{"compound": "B2 potassium iodide", "method": "HSEsol", "computed electronic band gap [eV]": 4.1, "experimental value": "KI (rocksalt, Fm-3m): band gap 6.0 eV"}
{"compound": "β-MnO2", "space_group": "P42/mnm", "system": "(001) surface, 7.1 Å film", "method": "PBEsol", "remark": "not the ground state", "net magnetization [μ_B/atom]": 0.8}
{"compound": "hexagonal Ti3Co3SiGe2", "space_group": "P-6, hexagonal", "method": "PBE", "heat of formation [eV/atom]": -0.7}
{"compound": "melonite (nickel ditelluride)", "method": "PBEsol", "DOS near EF (about ±0.4 eV) [states/eV per atom]": 0.517}
{"compound": "MnFe2Pd4Ni5", "space_group": "Pmm2", "system": "Co substituting for Ni (next to 4 Fe, 4 Ni and 4 Pd), 20% Co", "method": "PBE", "DOS near EF (about ±0.4 eV) [states/eV per atom]": 0.802, "spin polarization near EF [%]": -42.66, "net magnetic moment of the simulation cell (spin only) [μ_B]": 15.11, "max. atomic spin moment ms [μ_B]": 3.477}
{"compound": "cubic IrInBi (110)", "space_group": "F-43m, cubic", "system": "9.1 Å thick film", "method": "PBEsol", "computed electronic band gap [eV]": 0.0}
{"compound": "pyrite-type ruthenium ditelluride (001)", "system": "9.6 Å thick film", "method": "PBEsol", "IP [eV]": 4.8}
{"compound": "BiSbTe3", "space_group": "R3m", "system": "sheet, 2 layers", "method": "PBE+D3(BJ)", "remark": "doubtful", "CBM depth below vacuum [eV]": 4.3}
{"compound": "monoclinic BaLa2ZrO6 (001)", "space_group": "P21/c, monoclinic", "system": "12.0 Å thick film", "method": "PBE", "IP [eV]": 3.9}
{"compound": "orthorhombic CoCuGeSi", "space_group": "Pmn21, orthorhombic", "method": "SevenNet-0 (machine-learned potential)", "bulk elastic modulus [GPa]": 147}
{"compound": "orthorhombic Nb2WMo2", "space_group": "Fmm2, orthorhombic", "method": "MACE-MPA-0 (machine-learned potential)", "bulk elastic modulus [GPa]": 273}
{"compound": "trigonal lanthanum yttrium oxide (11-20)", "space_group": "P-3m1, trigonal", "system": "3.8 Å thick film", "method": "LDA", "CBM depth below vacuum [eV]": 1.8}
{"compound": "orthorhombic SnSi2CGe2 (100)", "space_group": "Imm2, orthorhombic", "system": "3.6 Å thick film", "method": "PBE", "IP [eV]": 4.7}
{"compound": "monoclinic SnGe3Si8", "space_group": "C2, monoclinic", "method": "PET-OMAD-S (machine-learned potential)", "mean atomic volume [Å^3/atom]": 22}
{"compound": "TiSi", "space_group": "Cmmm", "system": "(100) surface, 9.1 Å film", "method": "PBE", "workfunction [eV]": 3.9}
{"compound": "orthorhombic Al2SeS (100)", "space_group": "Pmn21, orthorhombic", "system": "9.4 Å thick film", "method": "PBE", "IP [eV]": 5.2}
{"compound": "Hf3S5Se", "space_group": "Cm", "system": "sheet, 1 layer", "method": "vdW-DF-cx", "mh* (harmonic average over directions) [m0]": 0.226}
{"compound": "MgSn2O3", "space_group": "C2/m", "system": "sheet, 1 layer", "method": "r2SCAN+rVV10", "IP [eV]": 5.2}
{"compound": "orthorhombic TaNbP2", "space_group": "Pmm2, orthorhombic", "method": "PET-OMAD-S (machine-learned potential)", "heat of formation [eV/atom]": -1.1}
{"compound": "monoclinic Zn6S2Se3Te", "space_group": "Pm, monoclinic", "system": "neutral selenium self-interstitial, 24 atoms per supercell", "method": "PBEsol", "computed widest gap in the density of states around EF [eV]": 0.881, "computed E_gap (HOMO-LUMO) [eV]": 0.881}
{"compound": "trigonal InAl2P3 (11-20)", "space_group": "P3m1, trigonal", "system": "8.0 Å thick film", "method": "WC", "CBM depth below vacuum [eV]": 4.2}
{"compound": "cubic yttria", "space_group": "Ia-3, cubic", "system": "neutral yttrium vacancy (site 2 of 2), 40 atoms per supercell", "method": "PBE", "average outward displacement of the defect's nearest neighbors [Å]": 0.318, "largest displacement of a host atom [Å]": 0.333}
{"compound": "manganese aluminum boride MAB phase (100)", "system": "5.8 Å thick film", "method": "PBE", "surface energy σ [J m⁻²]": 3.1}
{"compound": "NiFe", "system": "(001) slab, around 9 Å thick, {110} surface in the parent cubic setting, substitutional Ru on the outermost Fe sites", "method": "PBE", "workfunction [eV]": 4.5}
{"compound": "orthorhombic cadmium(II) chloride (001)", "space_group": "Pnnm, orthorhombic", "system": "7.8 Å thick film", "method": "PBEsol", "CBM depth below vacuum [eV]": 4.8}
{"compound": "tetragonal CsAgF3", "space_group": "I4/mcm, tetragonal", "method": "r2SCAN", "cell parameter a [Å]": 6.334, "lattice constant c [Å]": 8.722, "density ρ [g/cc]": 5.653, "avg. NN distance rNN [Å]": 2.322, "average distance from Cs to its 12 nearest neighbors [Å]": 3.141, "experimental value": "a = 6.489, c = 8.52 Å (powder, X-ray diffraction)"}
{"compound": "zinc-blende AlP", "space_group": "F-43m", "system": "(110) surface, 9.7 Å film", "method": "MS2", "remark": "doubtful: it includes the strain energy of another functional's geometry", "surface energy σ [J m⁻²]": 1.1}
{"compound": "tetragonal ScBAl2N4", "space_group": "P-42m, tetragonal", "method": "PBEsol", "cell parameter a [Å]": 4.390, "lattice constant c [Å]": 4.167, "density ρ [g/cc]": 3.428, "avg. NN distance rNN [Å]": 1.767, "average distance from B to its 4 nearest neighbors [Å]": 1.657}
{"compound": "monoclinic TiMoNi4", "space_group": "C2/m, monoclinic", "method": "PBE", "remark": "doubtful: it includes the strain energy of another functional's geometry", "heat of formation [eV/atom]": -0.2}
{"compound": "orthorhombic W3Mo (010)", "space_group": "Cmmm, orthorhombic", "system": "4.5 Å thick film", "method": "r2SCAN", "surface energy σ [J m⁻²]": 3.2}
{"compound": "trigonal TaMoS3Se", "space_group": "P3m1, trigonal", "method": "optB88-vdW", "DOS near EF (about ±0.4 eV) [states/eV per atom]": 0.360}
{"compound": "trigonal In2GaP2Bi", "space_group": "P3m1, trigonal", "system": "silicon on the bismuth site, 1 out of 4", "method": "r2SCAN", "cell parameter a [Å]": 4.211, "lattice constant c [Å]": 10.47, "average nearest-neighbor distance at the 4-coordinate dopant site [Å]": 2.459, "relative change in volume per atom [%]": -2.836}